DFT results

r2SCAN+rVV10 predicts that MoCrAt$_6$ (R3) has an enthalpy of formation of -0.26 eV/atom. In the lab, Fe2O(PO4) (Pnma) shows a Néel temperature of 250 K. r2SCAN+U fit to orders, Monte Carlo gives Fe$_2$O(PO$_4$) (I4$_1$md) (transition: Néel) a T_N (fit to magnetic configurations) of 258 K. DFT-r2SCAN predicts that Ba$_3$MgO$_4$ (P2$_1$/m) has a cell volume per atom of 18.0 Å^3/atom. DFT-r2SCAN predicts that CsBaRhH6 (F-43m) has a cell volume per atom of 16.3 Å^3/atom. PBE+U gives K$_2$MnPoO$_6$ (Fm$\bar{3}$m) a magnetization M of 0.00 Bohr magnetons per atom. In the lab, Tl2Se (phase not stated) shows a cohesive energy of 2.37 eV per atom (heats of formation). In the lab, Tl2Se (tetragonal, P4/n) shows a density of 9.05 g/cm³. r2SCAN+rVV10 predicts that thallium(I) selenide (Cmc2$_1$) has a crystal density of 8.45 g/cm³, a decomposition energy (negative if stable) of 19 meV per atom and an E$_{coh}$ of 2.87 eV/atom. DFT-r2SCAN gives double perovskite Ba$_2$LuOsO$_6$ a crystal density of 8.55 g/cm³ and an E$_{coh}$ of 6.14 eV/atom. DFT-r2SCAN predicts that CeYGa$_4$ (P6/mmm) has a crystal density of 6.47 g/cm³, a decomposition energy (negative if stable) of 7 meV per atom, an E$_{coh}$ of 3.99 eV/atom and a density of states at the Fermi level of 0.87 per eV per atom. DFT-PBE gives Co$_3$Sb$_4$O$_6$F$_6$ (I$\bar{4}$3m) an enthalpy of formation of -1.49 eV/atom. DFT-r2SCAN gives Rb$_2$AuSn (Cmcm) a magnetization M of 0.20 Bohr magnetons per atom. DFT-r2SCAN predicts that EuAuGa$_3$ (I4mm) has a magnetization M of 0.00 Bohr magnetons per atom. r2SCAN+U gives Mn$_2$VF$_6$ (P4$_2$/mnm) a crystal density of 3.90 g/cm³. DFT-PBE gives ZrSe$_2$S (Pnma) (compare: elements) an electronic band gap at the PBE level of 0.63 eV. Experiment gives NdSe (Fm-3m) a formation enthalpy of -86 kcal/mol (298 K). DFT-PBE gives NaCl-type neodymium monoselenide an enthalpy of formation of -1.83 eV/atom. r2SCAN+rVV10 gives KBaGdWO$_6$ (F$\bar{4}$3m) a crystal density of 6.93 g/cm³, a decomposition energy (negative if stable) of -18 meV per atom and an E$_{coh}$ of 6.30 eV/atom. r2SCAN+rVV10 gives Li$_2$SnN$_2$ (P$\bar{3}$m1) an enthalpy of formation of -0.43 eV/atom. r2SCAN+U gives Ni$_6$MnO$_7$ (C2/m) an enthalpy of formation of -1.34 eV/atom. As measured, LuMnO3 (Pnma) has an ordered moment of 3.37 μB (for Mn, 8 K, neutron powder diffraction). r2SCAN+U predicts that LuMnO3 (Pnma) has a site magnetic moment (max.) of 3.34 μ_B, a saturation magnetic polarisation J$_s$ of 0.85 T and an energy gain of the FM state over the most stable alternative spin configuration of 5 meV per magnetic atom. r2SCAN+rVV10 predicts that cesium tetrafluoroborate (I4$_1$/amd) has a magnetization M of 0.00 Bohr magnetons per atom. DFT-PBE predicts that MgIrPtGa (F-43m) has an enthalpy of formation of -0.56 eV/atom. r2SCAN+rVV10 predicts that W$_3$Mo$_2$Te$_6$Cl$_6$ (Cm) has a magnetization M of 0.00 Bohr magnetons per atom. PBEsol+U+V gives Cs3NiF5 (P4/mmm) (element: Ni) a mean Hubbard parameter U from linear-response calculations of 7.31 eV, a mean linear-response V (metal–ligand) of 1.16 eV and a d character of the VBM (PBEsol+U+V) of 5 %. DFT-r2SCAN gives YPaO$_4$ (P4/mmm) a crystal density of 8.27 g/cm³, a decomposition energy (negative if stable) of -155 meV per atom and an E$_{coh}$ of 7.66 eV/atom. r2SCAN+U predicts that RbKMnBr$_5$ (Pmmm) has a site magnetic moment (max.) of 4.00 μ_B, a saturation magnetic polarisation J$_s$ of 0.00 T and an energy gain of the FM state over the most stable alternative spin configuration of -1 meV per magnetic atom.